Computed values

L10 NiFe (P4/mmm, No. 123), (110) facet, d_slab = 10.5 Å; PBEsol; workfunction 4.73 eV
AuCd (P-6m2, No. 187), (11-20) facet, d_slab = 9.1 Å; PBEsol; workfunction 4.34 eV
In, (0001) film, about 14 Å thick, with Sn for the outermost In; PBE; workfunction 4.08 eV
CoCuAl2 (P4/mmm), (110) surface, 12.2 Å film; vdW-DF-cx; workfunction 4.85 eV
B2 AlRu, (110) facet, d_slab = 4.2 Å; r2SCAN; workfunction 4.73 eV
hexagonal close-packed Re, (11-20) facet, d_slab = 11.0 Å; PBEsol; workfunction 4.56 eV; vs experiment: work function 5.08 eV (single crystal, (11-20) face, clean surface, field emission)
VPtNi (Imm2, No. 44), (010) facet, d_slab = 5.5 Å; PW91; workfunction 4.24 eV
LaNi2P2 (I4/mmm, No. 139), (100) facet, d_slab = 4.0 Å; PBE; workfunction 3.48 eV
CoFe (Cmmm, No. 65), (100) facet, d_slab = 8.3 Å; WC; workfunction 3.56 eV
2H-NbS2, 2D sheet, 3L; PBE+D2; workfunction 6.09 eV
CoNiSi4 (C2/m, No. 12), (110) facet, d_slab = 10.8 Å; r2SCAN; workfunction 5.09 eV
Sn2TeS2Se (Cm), sheet, 2 layers; vdW-DF-cx (remark: doubtful); workfunction 5.56 eV
Al3Ag, (111) film, about 9 Å thick, with In for the outermost Ag; PBEsol; workfunction 4.07 eV
ZrTiTeSe3, 2D sheet; LDA; workfunction 5.38 eV
MnP-type WP (Pnma, No. 62), (100) facet, d_slab = 5.8 Å; PBE; workfunction 5.04 eV
CoFe3 (P4/mmm), (110) surface, 7.9 Å film; PW91; workfunction 4.60 eV
PbGe3 (P3m1), (11-20) surface, 6.3 Å film; r2SCAN; workfunction 4.92 eV
bcc Cr, (111) facet, d_slab = 6.5 Å; WC; workfunction 4.31 eV; vs experiment: Cr (α, bcc, Im-3m): work function 4.5 eV
Mn3Ir (P63/mmc, No. 194), (0001) facet, d_slab = 8.1 Å; PBE+rVV10L (remark: doubtful); workfunction 5.08 eV
clinocervantite (SbO2), (110) facet, d_slab = 7.9 Å; PBEsol+D3(BJ); workfunction 6.33 eV
1T-PdTe2, (10-10) facet, d_slab = 10.6 Å; r2SCAN; workfunction 4.96 eV
CoNiGeSi (P21/m), (010) surface, 9.7 Å film; PBEsol; workfunction 4.67 eV
WMo2 (Fmmm, No. 69), (010) facet, d_slab = 11.2 Å; PBEsol; workfunction 4.68 eV
PtSn4 (Ccce, No. 68), (001) facet, d_slab = 12.7 Å; WC; workfunction 4.32 eV; vs experiment: PtSn4 (orthorhombic PtSn4, Ccce): work function 4.7 eV (film, (010) face, photoemission secondary electron cut-off)
Hf3Ge2 (P4/mbm), (100) surface, 3.6 Å film; PBEsol; workfunction 3.98 eV
Cd3SSe2 (Immm, No. 71), (001) facet, d_slab = 5.9 Å; HSE06 (remark: doubtful); workfunction 5.10 eV
nisbite (NiSb2), (010) facet, d_slab = 12.6 Å; PBEsol; workfunction 4.54 eV
petříčekite (CuSe2), (100) facet, d_slab = 5.0 Å; PBEsol; workfunction 5.09 eV
ScSbSe2Te (R3m, No. 160), 2D sheet, 3L; PBE+D3(BJ) (remark: doubtful); workfunction 5.55 eV
HfZrC2 (P4/mmm, No. 123), (110) facet, d_slab = 4.7 Å; PBE (remark: doubtful); workfunction 3.01 eV
CoNiAl2 (P21, No. 4), (001) facet, d_slab = 18.3 Å; r2SCAN; workfunction 4.50 eV
NbW2S6, sheet; optB88-vdW; workfunction 5.91 eV